Calculated properties

compound  space group  case  method  remark  cell volume per atom [Å^3/atom]  observed
HfTi2N3  C2/c  -  RPBE  -  10.6  -
NbHfN2  C2/m  R-3m ordering  GGA-PBEsol  -  10.9  -
HfMoN2  P-3m1  -  r²SCAN  -  10.9  -
In3AsSb2  I-4m2  -  GGA-PBEsol  -  32.5  -
trigonal Te  P3121  at 1.5 GPa  CHGNet 0.3.0+D3(BJ) (machine-learned potential)  doubtful: it relaxed to a cell whose proportions differ from the given one's by over 8%  30.0  Te (P3121) at ambient pressure: volume 33.94 Å³/atom (diffraction)
ordered Sn0.5Ge0.5Te  R-3m  +2.4% (0001) biaxial strain  LDA  -  29.0  -
NaCl-type lanthanum monotelluride  -  -  GGA-PBE  -  34.1  volume 32.91 Å³/atom (diffraction)
In2TeS  Ima2  -2.4% biaxial strain in the (001) plane  GGA-PBEsol  -  27.0  -
Ti4Si3Ge  Fmmm  -  PET-OMat-S (machine-learned potential)  -  15.1  -
C54 titanium disilicide  Fddd  at p = 7.5 GPa  r²SCAN  -  13.4  TiSi2 (Fddd) at ambient pressure: volume 14.14 Å³/atom (diffraction)
HgMgSeTe  P3m1  -  GGA-PBE  -  31.9  -
Heusler Ni2MnSn  Fm-3m  -  GGA-PBE  -  13.9  volume 13.85 Å³/atom (diffraction)
Zn2Mg2S3Se  Amm2  -1% (100) biaxial strain  optB88-vdW  -  22.6  -
ordered Sn0.2Si0.3Ge0.5  I-4m2  -1.2% (001) biaxial strain  GFN1-xTB (tight binding)  -  24.6  -
TiSi3O8  C2/m  +1.5% (010) biaxial strain  rigid-ion Morse (force field)  -  9.0  -
In2Pt8P  P4/mmm  -  PET-OMAD-S (machine-learned potential)  -  15.7  -
NbW2Mo2  Fmmm  +2% uniaxial strain along [100]  GGA-PBE  -  16.5  -
rock salt barium oxide  -  -  PBE+D3  -  21.5  -
manganese sulfide (MnS)  R-3m  +0.8% (0001) biaxial strain  GGA-PBEsol  -  16.1  unstrained MnS (F-43m): volume 21.95 Å³/atom (diffraction)
diamond (carbon)  -  uniaxial strain ∥ [001]: +3%  PET-MAD-S 1.6 (machine-learned potential)  -  5.8  unstrained C (Fd-3m): volume 5.67 Å³/atom (323 K, diffraction)
ruthenium (Ru)  -  +3% (10-10) biaxial strain  GGA-PBE  -  14.3  unstrained Ru (P63/mmc): volume 13.55 Å³/atom (diffraction)
InNaTe2  I4/mcm  -  GGA-PBEsol  -  29.9  volume 31.53 Å³/atom (diffraction)
W2CaBaS6  P4/mmm  -  SevenNet-l3i5 (machine-learned potential)  -  22.1  -
Si4GeC3  P-43m  -  MACE-MPA-0 (machine-learned potential)  -  12.8  -